{"formula": "sodium manganese dioxide (NaMnO2)", "sg": "P-1", "case": "+1% uniaxial strain along [001], other dimensions held", "xc": "PET-OMat-S (machine-learned potential)", "strain-induced change in total energy [meV per atom]": 0.617, "uniaxial stress σ (positive in tension) [GPa]": 1.700}
{"formula": "Hf3PtSi4", "sg": "Pm", "case": "on the lattice of Ti3PtSi4", "xc": "DFT (PBEsol)", "average DOS within approximately ±0.2 eV of the Fermi level [states/eV per atom]": 0.398}
{"formula": "cobalt chromite (CoCr2O4)", "sg": "F-43m", "case": "-0.75% biaxial strain in the (111) plane", "xc": "DFT (r2SCAN)", "calculated bandgap energy [eV]": 1.46, "expt.": "unstrained CoCr2O4 (Fd-3m): band gap = 2.5 eV (single crystal, 10 K, optical conductivity onset from reflectivity)"}
{"formula": "PbZrO2Se", "sg": "P4/mmm", "xc": "DFT (PBEsol)", "remark": "doubtful: it includes the strain energy of another functional's geometry", "enthalpy of formation [eV atom⁻¹]": -1.87}
{"formula": "CuGaOS", "sg": "P3m1", "xc": "DFT (PBEsol)", "average DOS within approximately ±0.2 eV of the Fermi level [states/eV per atom]": 0.307}
{"formula": "Ta3Ni2Si", "sg": "Fd-3m", "xc": "DFT (r2SCAN)", "remark": "doubtful: the average over energy may be far from the value at the Fermi level itself, and can even change the other way", "average DOS within approximately ±0.4 eV of the Fermi level [states/eV per atom]": 0.778}
{"formula": "CsCl-type IrAl", "case": "at 7.5 GPa", "xc": "DFT (PBE)", "mean atomic volume [A^3/atom]": 13.3}
{"formula": "GeBi3SbTe7", "sg": "P3m1", "xc": "BLYP", "remark": "doubtful: it includes the strain energy of another functional's geometry", "enthalpy of formation [eV atom⁻¹]": -0.14}